First-principles data

| Formula | Space group | Case | lab value | Theory | V/N [A^3/atom] |
|---|---|---|---|---|---|
| L12 CrPt3 | Pm-3m | +0.75% biaxial strain in the (001) plane | unstrained CrPt3 (Pm-3m): volume 14.52 Å³/atom (diffraction) | HSE06 | 14.8 |
| SrYPt2Ga2 | P-3m1 | - | - | PBEsol | 21.4 |